First-principles data

| formula | symmetry | method | atomic volume [A^3/atom] | lab value |
|---|---|---|---|---|
| niobium dioxide | P21/c | DFT-r2SCAN | 12.1 | NbO2 (I41/a): volume 11.72 Å³/atom (diffraction) |
| Sr2Hf3O8 | C2/m | DFT-r2SCAN | 15.2 | - |
| Li4Y3BiSe8 | R-3m | DFT-r2SCAN | 23.5 | - |
| NaGdO2 | I41/amd | DFT-r2SCAN | 14.2 | volume 14.28 Å³/atom (diffraction) |
| CuGaTeSe | I212121 | r2SCAN+rVV10 | 24.2 | - |
| Ga(NH3)F3 | Aem2 | r2SCAN+rVV10 | 8.8 | volume 9.14 Å³/atom (diffraction) |
| Th2SbN2 | I4/mmm | DFT-r2SCAN | 22.8 | volume 22.25 Å³/atom (diffraction) |
| LiCaCrF6 | P-31c | r2SCAN+U | 12.2 | - |